According to rVV10, a 2D slab of trigonal lead bromide [P3m1] (1 layer) has a conduction band minimum below the vacuum level of 4.45 eV. According to DFT (LDA), a 2D slab of hexagonal WSeTe [P6$_{3}$mc] (1 layer) (remark: doubtful) has a conduction band minimum below the vacuum level of 4.13 eV. According to DFT (LDA), a 2D slab of monoclinic HfSn$_{2}$S$_{6}$ [C2/m] (2 layers) has a conduction band minimum below the vacuum level of 5.96 eV. At the DFT-PBEsol level, a β-germanium nitride(0001) slab [P6$_{3}$/m] (7.7 Å film) shows a conduction band minimum below the vacuum level of 5.14 eV. According to rev-vdW-DF2, a 2D slab of α-tin selenide [Pnma] (3 layers) has a conduction band minimum below the vacuum level of 3.79 eV. When SnSe (orthorhombic (GeS-type, Pnma)) is measured, the electron affinity is 4.03 eV ((100) face, photoemission plus optical absorption). At the DFT-PBEsol level, the (11-20) surface of CdHgSeTe [R3m] (6.7 Å film) shows a conduction band minimum below the vacuum level of 4.35 eV. At the revPBE+D3(BJ) level, a Ruddlesden-Popper barium orthoplumbate(001) slab [I4/mmm] (13.4 Å film) shows a conduction band minimum below the vacuum level of 2.41 eV. According to DFT-PBEsol, the (110) surface of Zn2SiO4 [I-42d] (5.0 Å film) has a conduction band minimum below the vacuum level of 4.87 eV. According to DFT (LDA), a tetragonal silver gallium sulfide(110) slab (6.0 Å film) has a conduction band minimum below the vacuum level of 4.44 eV. At the DFT-PBEsol level, a 2D slab of In$_{2}$GaSe$_{2}$S (remark: doubtful) shows a conduction band minimum below the vacuum level of 4.50 eV. According to DFT (r2SCAN), a wurtzite indium nitride(10$\bar{1}$0) slab (12.3 Å film) has a conduction band minimum below the vacuum level of 4.87 eV. Experimentally, InN (P63mc) has an electron affinity of 5.8 eV (approximate value). According to PBE+D3(BJ), a 2D slab of tetragonal PbSnO$_{2}$ [P4/nmm] (5 layers) (remark: doubtful) has a conduction band minimum below the vacuum level of 2.66 eV. At the DFT-PBE level, a tetragonal Cd$_{2}$ZnSSe$_{2}$(100) slab [I$\bar{4}$m2] (6.3 Å film) shows a conduction band minimum below the vacuum level of 4.10 eV. According to r2SCAN+D3(BJ), a 2D slab of rhombohedral Sb$_{2}$STe$_{2}$ [R3m] (1 layer) (remark: doubtful) has a conduction band minimum below the vacuum level of 3.97 eV. At the DFT-PBEsol level, a hexagonal ordered Hg$_{0.5}$Cd$_{0.5}$S(10$\bar{1}$0) slab [P6$_{3}$mc] (10.8 Å film) shows a conduction band minimum below the vacuum level of 4.96 eV. At the DFT-PBE level, a monoclinic lutetium tantalate(001) slab [P2/c] (7.9 Å film) shows a conduction band minimum below the vacuum level of 3.15 eV. According to rev-vdW-DF2, a 2D slab of monoclinic silicon phosphide [C2/m] (3 layers) has a conduction band minimum below the vacuum level of 4.35 eV. At the DFT-PBEsol level, a tetragonal Sc$_{2}$BiO$_{4}$Br(101) slab [P4/mmm] (3.6 Å film) shows a conduction band minimum below the vacuum level of 3.44 eV. According to DFT (LDA), a 2D slab of orthorhombic antimony selenide [Pnma] (3 layers) has a conduction band minimum below the vacuum level of 4.44 eV. Experiment gives Sb2Se3 (Pnma) an electron affinity of 4.15 eV. At the PBE+D3(BJ) level, a 2D slab of monoclinic ordered MoSe$_{0.5}$S$_{1.5}$ [Cm] (2 layers) (remark: doubtful) shows a conduction band minimum below the vacuum level of 4.17 eV. According to DFT-PBEsol, a β-LiAsSe$_{2}$(010) slab (10.8 Å film) has a conduction band minimum below the vacuum level of 4.45 eV. At the r2SCAN+D3(BJ) level, a 2D slab of hexagonal gallium(II) sulfide [P6$_{3}$mc] (1 layer) shows a conduction band minimum below the vacuum level of 3.69 eV. According to HSE06@PBE, a 2D slab of hexagonal tungsten disulfide [P6$_{3}$/mmc] (1 layer) has a conduction band minimum below the vacuum level of 3.34 eV. Experimentally, WS2 (R3m) has an electron affinity of 3.62 eV (film, 1 layer, inverse photoemission with UPS). According to HSE06@PBE, a sheet of Ga2TeSe [P63mc] (1 layer) (remark: doubtful) has a conduction band minimum below the vacuum level of 3.48 eV.